HISS gives a neutral Y interstitial in Y2ScGa9 (P4/mmm) (periodic cell with 24 atoms) a density of states within about 0.4 eV of the Fermi level of 0.324 states/eV per atom.
HISS gives Ge incorporated on the In sublattice in NaCl-type InTe (site fraction 1/16) a density of states within about 0.4 eV of the Fermi level of 0.364 states/eV per atom.
HSE12 predicts that a neutral Au-on-Ni antisite in Ni2AuGa (P4/mmm) (periodic cell with 32 atoms) has a density of states within about 0.4 eV of the Fermi level of 0.133 states/eV per atom.
r²SCAN predicts that Rb2NaRhF6 (Fm-3m) has a volume of 15.2 Å³ per atom. When Rb2NaRhF6 (Fm-3m) is measured, the volume is 15.31 Å³/atom (diffraction).
r2SCAN+SOC gives LaCuZnGa2 (I-4m2) a density of states within about 0.4 eV of the Fermi level of 0.401 states/eV per atom.
r²SCAN gives Fe substituting for Ru in Sr3Ru2O7 (Ccce) (1 in 8) a density of states within about 0.4 eV of the Fermi level of 0.177 states/eV per atom, a spin polarisation near the Fermi level of -90.43 %, a net spin moment of the cell of 20 μB and a largest spin moment on one atom of 3.902 μB.
MACE-MPA-0 (machine-learned potential) gives Ta incorporated on the Sn sublattice in MnSn2 (I4/mcm) (site fraction 1/16) a substitution energy of 0.67 eV.
vdW-DF-cx predicts that a neutral Zr vacancy in Sr2ZrTiO6 (C2/m) (40-atom cell, from the pure elements) (remark: doubtful: it includes the strain energy of another functional's geometry) has a formation energy of 16.00 eV.
SevenNet-0 (machine-learned potential) gives the (10-10) surface of Sr2LaAg6 (P6/mmm) (7.1 Å film) a surface energy of 0.55 J/m².
r²SCAN predicts that the (010) facet of Ti3C2O (C2/m) (slab thickness = 9.1 Å) has a work function of 3.12 eV.
TM gives the (11-20) facet of ZnSiO3 ilmenite (slab thickness = 9.5 Å) an ionization potential of 7.12 eV.
r²SCAN predicts that Si incorporated on the Ga sublattice in Cr6GaAs (Pm-3) (site fraction 1/4) has a lattice constant a of 4.530 Å, a mean distance from the doped site to its 12 nearest neighbours of 2.505 Å and a change in volume per atom of -0.580 %.
HSE predicts that the (010) surface of SrLaAuSTe2 (Cmcm) (7.2 Å film) has an ionization potential of 4.48 eV.
MACE-MPA-0 (machine-learned potential) predicts that Si substituting for As in LaAuAs (P63/mmc) (1 in 8) has a substitution energy of -0.15 eV.
HSE gives a (101) slab of SrNi4Sn2 (approximately 8 Å thick, with Pd on the outermost Ni sites) a work function of 3.66 eV.
GGA-PBEsol predicts that the (100) facet of BaPtIn3 (I4mm) (slab thickness = 9.5 Å) has a surface energy of 0.76 J/m².
r2SCAN+SOC gives C incorporated on the B sublattice in Sc2TiRh5B2 (P4/mbm) (site fraction 1/8) a substitution energy of 2.19 eV.
GGA-PBEsol predicts that Al incorporated on the Mn sublattice in RaMn2O3 (C2/m) (site fraction 1/12) (remark: doubtful: the moment doesn't fit the electron count, so bands are partly filled on this k-mesh) has a net spin moment of the cell of 4.667 μB and a largest spin moment on one atom of 3.981 μB.
HISS predicts that the (010) facet of Sr4Ca3Au2 (C2/m) (slab thickness = 4.1 Å) (remark: doubtful: it includes the strain energy of another functional's geometry) has a surface energy of 0.40 J/m².
LDA gives the (001) facet of Ca2MgO3 (Immm) (slab thickness = 19.5 Å) an ionization potential of 3.77 eV.
rMS-RPBEl gives NiAs-type AlP (P63/mmc) a density of states within about 0.4 eV of the Fermi level of 0.144 states/eV per atom.
rVV10 predicts that a neutral Ga vacancy defect (site 1 of 8) in Ga8Se3S5 (P1) (vs. pure elements, 32 atoms/cell) has a formation energy of 2.97 eV.
vdW-DF2 gives the (001) facet of MnFe2Pt8 (C2/m) (slab thickness = 11.8 Å) a density of states within about 0.2 eV of the Fermi level of 0.932 states/eV per atom, a spin polarisation near the Fermi level of -10.73 % and a largest spin moment on one atom of 3.621 μB.
PBEsol+DMFT gives a neutral O vacancy (4-fold site) in RbFeS2O8 (P-3) (36-atom cell) (remark: not the ground state) a largest lasting moment of a d shell in the paramagnet of 4.727 μB and a largest instantaneous moment of a d shell of 4.753 μB.